ScLuAl2O6 (P-3m1)
functional: GGA-PBE
formation energy: -3.30 eV per atom

copper scandium oxide (CuScO2) (P-6m2)
functional: PW91
formation energy: -2.06 eV per atom

Al6BaHfNi4 (P6/mmm)
functional: SevenNet-0 (machine-learned potential)
formation energy: -0.42 eV per atom

Bi2GeSe2Te2, two-dimensional crystal
functional: GGA-PBE
remark: doubtful: it includes the strain energy of another functional's geometry
formation energy: -0.23 eV per atom

2H-GeSi
functional: r²SCAN
formation energy: 0.03 eV per atom

tetragonal perovskite BTO
functional: r²SCAN
formation energy: -3.41 eV per atom
observed: formation enthalpy = -1660 kJ/mol (298 K, Barin's thermochemical tables)

AsIn4P2Sb (P-42m)
functional: r²SCAN
formation energy: -0.31 eV per atom

LiGaBr4 (Cmmm)
functional: r²SCAN
remark: doubtful: it includes the strain energy of another functional's geometry
formation energy: -1.23 eV per atom

LiNPb (P4_2/mmc)
functional: GGA-PBE
formation energy: 0.23 eV per atom

AuPd2Sn (Ama2)
functional: GGA-PBE
remark: doubtful: it includes the strain energy of another functional's geometry
formation energy: -0.31 eV per atom

WGePbO6 (P2)
functional: GGA-PBEsol
formation energy: -1.67 eV per atom

Ni2Pt (P-3m1)
functional: AM05
formation energy: 0.03 eV per atom